DFT results

[HSE06+D3] Ti3AlC2 (P63/mmc): volume = 12 Å³/atom
[PET-OMat, Reuss's bound at 300 K, on a structure that the potential relaxed and DFT didn't] C15 Cr₂Zr (Fd3̄m): bulk modulus = 163 GPa; vs lab value: bulk modulus 162 GPa (C15)
[rev-vdW-DF2] Cu2ZnSnSe4 (I-42m) (remark: the same as without the splitting, since it is a metal in rev-vdW-DF2): highest phonon at Γ with LO-TO splitting = 217 cm⁻¹
[LAK] AuBe5-type Ni₅Zr: energy of formation = -0.2 eV/atom; vs lab value: formation enthalpy -209.9 kJ/mol (powder, calorimetry)
[optB86b-vdW] rock-salt CsF (Fm-3m): elastic constant C33 = 53.9 GPa, elastic constant C44 = 6.9 GPa, elastic constant C66 = 6.9 GPa; vs lab value: C44 7.58 GPa (rocksalt)
[vdW-DF2] B27 FeB: elastic constant C33 = 426 GPa, elastic constant C44 = 176 GPa, elastic constant C66 = 151 GPa
[HSE06 hybrid DFT] zircon-type YAsO4 (I41/amd), on the r2SCAN structure: calculated band gap = 6.1 eV
[r²SCAN+D4] Fe₂YbO₄ (R3̄m): volume = 12 Å³/atom; vs lab value: volume 12.33 Å³/atom (diffraction)
[LAK] K₂O₂ (Cmce): lattice constant a = 6.681 Å, lattice constant b = 6.948 Å, lattice constant c = 6.464 Å; vs lab value: a = 6.736, b = 7.001, c = 6.479 Å (diffraction, on the paper's own axes)
[revPBE] beta-GaS (P6₃/mmc) (remark: it relaxed far from the starting structure): energy of formation = -0.6 eV/atom; vs lab value: formation enthalpy -50 kcal/mol (298 K)
[DFT (PBEsol)] fluorite EuF₂ (remark: the same as without the splitting, since it is a metal in PBEsol): highest phonon at Γ with LO-TO splitting = 281 cm⁻¹; vs lab value: zone-centre LO phonon 347 cm⁻¹ (fluorite, 298 K)
[r2SCAN meta-GGA] rocksalt EuS: lattice constant a = 5.874 Å; vs lab value: a = 5.968 Å (rocksalt, 298.15 K)